Calculated properties

trigonal Cd2SSe (P3m1), (11-20) face, thickness t = 8.4 Å by DFT-PBEsol → ionization potential 5.98 eV
tetragonal Cu2AuAsS4 (P-42m) by PBE+D4 → volume per atom 19.5 Å³ per atom
wurtzite ZnO (P6_3mc), (10-10) face, thickness t = 8.5 Å by DFT-PBEsol (remark: doubtful: it includes the strain energy of another functional's geometry) → surface energy per unit area 0.92 J/m²
trigonal Ti2ZrN3 (P-3m1), neutral zirconium-on-titanium antisite, supercell of 24 atoms by DFT-r2SCAN → density of states within about 0.4 eV of the Fermi energy 0.362 states/eV per atom
AgCrSeTe (R3m), (11-20) surface, 8.6 Å film by DFT-PBEsol → average nearest-neighbor distance ⟨d_NN⟩ 2.465 Å, height difference between the highest and lowest nuclei in the film 6.541 Å, minimum interatomic distance 2.385 Å
tetragonal MnS (I-4m2), bismuth-on-manganese substitution, substitution level 1/16 by r²SCAN+rVV10 → calculated maximum gap around the Fermi energy 1.538 eV, calculated energy gap between occupied and unoccupied states 0.000 eV
trigonal SnO2 (P3_221) by DFT-PBE → volume per atom 18.3 Å³ per atom; vs lab value: SnO2 (P42/mnm): volume 11.91 Å³/atom (diffraction)
scheelite-type HfGeO4 by DFT-PBEsol → ΔH_f -2.75 eV/atom